wurtzite GaP was studied in GW (G0W0 from PBE), where its computed Eg^dir equals 2.161 eV. Experiment gives GaP (P63mc) a band gap of 2.19 eV (nanostructure, film, 10 K, photoluminescence excitation).

Within PBE0@PBE, Li7Ag2N3 in R-3m (+3.6% shear strain between [1-100] and [0001]) is found to have a computed Eg^dir of 2.896 eV.

Within PBE+SOC, cubic SrF2 in Fm-3m (+1% biaxial strain in the (110) plane, other dimensions held) is found to have a computed Eg^dir of 7.014 eV.

HfSiO4 in P2_1 was studied in HSE06@PBE, where its computed Eg^dir equals 6.336 eV.

Cr2S3 in R-3 (on the lattice of Cr2Se3) was studied in DFT (PBEsol), where its computed Eg^dir equals 0.475 eV. In experiments on unstrained Cr2S3 (R-3), the band gap is 0.98 eV (powder, UV-Vis absorption).

Within PBE+D3(BJ), Be2ZnBr6 in C222 is found to have a computed Eg^dir of 3.588 eV.

MgCdZn2Te4 in Cm (-1.5% biaxial strain in the (001) plane) was studied in DFT (LDA), where its computed Eg^dir equals 1.247 eV.

Hg2BrI in I4mm was studied in DFT (LDA), where its computed Eg^dir equals 2.084 eV.

Within PBE0@PBE, TaNbO5 in P2/m (+1% biaxial strain in the (100) plane) is found to have a computed Eg^dir of 4.449 eV.

Within HSE06+D3(BJ), InAlSb2 in P-4m2 is found to have a computed Eg^dir of 1.606 eV.

GaAl2P3 in P3m1 (-1% biaxial strain in the (11-20) plane) was studied in DFT (PBEsol), where its computed Eg^dir equals 1.987 eV.

CdZn4O5 in Cm (+0.8% biaxial strain in the (001) plane) was studied in DFT (PBEsol), where its computed Eg^dir equals 0.233 eV.

low cristobalite (SiO2) was studied in PBE+D3(BJ), where its computed Eg^dir equals 5.577 eV. In the lab, SiO2 (P42/mnm) shows an optical gap of 8.75 eV (single crystal, 290 K, optical absorption threshold).

Within hybrid DFT (HSE06), YGaO3 in R-3c is found to have a computed Eg^dir of 5.412 eV.

Within DFT (PBE), Ba2ZrTiO6 in P4mm (started as P4mm) is found to have a computed Eg^dir of 2.489 eV.

Within DFT (PBEsol), tetragonal CaTiO3 perovskite is found to have a computed Eg^dir of 2.407 eV. Experimentally, CaTiO3 (orthorhombic perovskite, Pnma) has a smallest direct gap of 3.5 eV (Gamma-Gamma, approximate).

hexagonal ZnS was studied in DFT (PBEsol), where its computed Eg^dir equals 1.939 eV. In the lab, it shows a band gap of 3.91 eV (2H, 2 K, gap at Gamma).

Be5S4Se in I-4m2 was studied in hybrid DFT (HSE06), where its computed Eg^dir equals 3.902 eV.

Within HSE06@PBE, Na6S5O in P31m (-0.5% biaxial strain in the (0001) plane) is found to have a computed Eg^dir of 2.532 eV.

InGaAlP3 in Imm2 was studied in MS2, where its computed Eg^dir equals 1.941 eV.

Within GW (G0W0 from PBE), InF3 in Pm-3m (-2.4% biaxial strain in the (001) plane) is found to have a computed Eg^dir of 8.475 eV. Experimentally, unstrained InF3 (R-3c) has a band gap of 8.2 eV.

GeSi2 in Cm (+1% uniaxial strain along [010]) was studied in DFT (LDA), where its computed Eg^dir equals 0.610 eV.

Within vdW-DF2, Mo4S5Se3 in Cm (-3.6% biaxial strain in the (100) plane) is found to have a computed Eg^dir of 1.251 eV.

CdMgSSe in Pmm2 was studied in r2SCANh, where its computed Eg^dir equals 2.727 eV.

HfZrS2Se2 in Pm was studied in GW (G0W0 from PBE), where its computed Eg^dir equals 1.249 eV.

MgZnTe2 in P3m1 (+1% biaxial strain in the (0001) plane) was studied in DFT (PBE), where its computed Eg^dir equals 1.164 eV.

Within hybrid DFT (HSE06), GeSb2O6 in R3 (on the lattice of SnSb2O6) is found to have a computed Eg^dir of 2.667 eV.

Within DFT (LDA), HfSnS2Se2 in P3m1 (+1.5% biaxial strain in the (0001) plane) is found to have a computed Eg^dir of 1.144 eV.

Within PBE0@PBE, KLiBi2O6 in R32 (at 3 GPa) is found to have a computed Eg^dir of 1.653 eV.

Within GW (G0W0 from LDA), Cd2SSe in P-4m2 is found to have a computed Eg^dir of 1.438 eV.

Pb2ScNbO6 in P4/mmm was studied in GLLB-SC, where its computed Eg^dir equals 2.953 eV. In the lab, Pb2ScNbO6 (alloy, Pm-3m) shows a band gap of 3.2 eV (optical absorption edge).

Within GFN1-xTB (tight binding), GeSi5N8 in I-4 (+1.5% uniaxial strain along [110]) is found to have a computed Eg^dir of 3.797 eV.